DyCuGe (P6_3mc)
functional: BLYP
volume per atom: 20.1 A^3/atom

Cs3Nb2AsSe11 (Cc), at the r2SCAN+rVV10 geometry
functional: LC-ωPBE
calculated min. direct gap: 6.63 eV

L12 Mn3Ir (Pm-3m)
functional: HSE06, corrected for spin-orbit coupling
formation energy from the elements: -0.32 eV per atom

BaCu2GeS4 (P3_121)
functional: r2SCAN+D4
volume per atom: 21.4 A^3/atom
experiment: BaCu2GeS4 (P31): volume = 21.65 Å³/atom (diffraction)

Cr5B3 (I4/mcm)
functional: revPBE+D3
cell parameter a: 5.368 Å
length of lattice vector c: 9.819 Å
experiment: a = 5.46 Å (Cr5B3 type)

stibnite antimony trisulfide (Pnma)
functional: DFT-PBEsol
high-frequency dielectric constant ε_∞: 14.9
experiment: electronic permittivity = 9.5 (along c, 320 K, infrared reflectance)

Tl2TeBr6 (P4/mnc)
functional: BEEF-vdW
cell parameter a: 7.768 Å
length of lattice vector c: 11.439 Å
experiment: a = 7.468, c = 10.682 Å (diffraction)

K2AgVS4 (Fddd)
functional: optB88-vdW
volume per atom: 25.5 A^3/atom
experiment: volume = 26.18 Å³/atom (diffraction)